Computed values

| compound | space group | system | theory | remark | calculated E$_g$ [eV] | lab value |
|---|---|---|---|---|---|---|
| PbGe$_3$Te$_4$ | #160 | 1 GPa | QSGW | - | 0.9 | - |
| Ag$_7$Ga | #47 | - | HSE06 hybrid DFT | - | 0.0 | - |
| CsCuSe | #194 | - | BEEF-vdW | - | 0.3 | - |
| C13H10N4O5 | C2 | +3% biaxial strain in the (010) plane | HSE06+D3 | - | 3.0 | - |
| GeSi5 | C222 | - | HSE06 hybrid DFT | - | 1.0 | - |
| BaMgCu | #129 | - | HSE12s | - | 0.0 | - |
| CsCrO2 | Fd-3m, No. 227 | - | r2SCAN+rVV10 | - | 0.0 | - |
| C2H6Cl5TaTe | Cmc21 | at 4 GPa | rVV10 | - | 1.5 | - |
| Ba2InBiP | P21/m | at 0.5 GPa | HSE06 hybrid DFT | - | 0.0 | - |
| sodium oxide | #227 | - | r2SCAN+D3(BJ)-ATM | - | 1.4 | - |
| BeAg2GeSe4 | Ama2, No. 40 | - | HSE12s | - | 0.0 | - |
| rubidium manganese trichloride | #127 | 120° spin spiral | HSE06 hybrid DFT | - | 3.9 | - |
| CaLa$_2$Ag$_6$ | #191 | uniaxially strained by -0.8% along [11$\bar{2}$0] | HSE06 hybrid DFT | - | 0.0 | - |
| Hf3ZrO8 | R-3m | at 10 GPa | DFT-LDA | - | 3.5 | - |
| ScZrRuIn | P4mm | - | BEEF-vdW | - | 0.0 | - |
| Co$_8$P$_8$Te$_5$Se$_3$ | #1 | -1% (001) biaxial strain | TPSSh | - | 1.0 | - |
| SnCu$_3$O$_4$ | #38 | - | HSE06 hybrid DFT | - | 0.0 | - |
| Cs$_2$AgRhCl$_6$ | #225 | - | r2SCAN meta-GGA | - | 1.0 | - |
| MgGeO$_2$ | #107 | - | DD-RSH-CAM | - | 3.4 | - |
| Mo$_5$V | #12 | - | DFT-LDA | - | 0.0 | - |
| Ba$_2$GeO$_2$S$_2$ | #11 | - | evGW0@r2SCAN | - | 4.8 | - |
| Nb$_2$Co$_2$In | #127 | [100] axis strained by +3%, remaining dimensions unchanged | GAM | - | 0.0 | - |
| Pd$_5$Cu | #65 | -0.75% (001) biaxial strain | r2SCAN meta-GGA | - | 0.0 | - |
| Li$_2$GeBr$_4$ | #139 | - | r2SCAN+rVV10 | - | 1.2 | - |
| CaMn$_2$Sn$_2$ | #139 | - | DFT (PBEsol) | not the ground state | 0.0 | - |
| BaCaSnBiO$_6$ | #216 | - | rSCAN | - | 0.0 | - |
| trirutile magnesium tantalate | - | - | HSE06 hybrid DFT | - | 4.5 | optical gap = 4.28 eV (at an unstated temperature, from the absorption edge in transmission, on a single crystal) |
| Ti$_6$PtIn | #200 | 6 GPa | HSE06 hybrid DFT | - | 0.0 | - |
| ordered Si$_{0.5}$Sn$_{0.5}$ | #216 | +0.75% (111) biaxial strain | HSE06 hybrid DFT | - | 1.0 | - |
| Rh$_2$Ga$_2$Sn | #164 | - | HSE12 | - | 0.0 | - |
| La3Pt2N3P2 | I4/mmm | - | optB88-vdW | - | 0.0 | - |
| TiRhCu$_2$ | #139 | - | HSE06 hybrid DFT | - | 0.0 | - |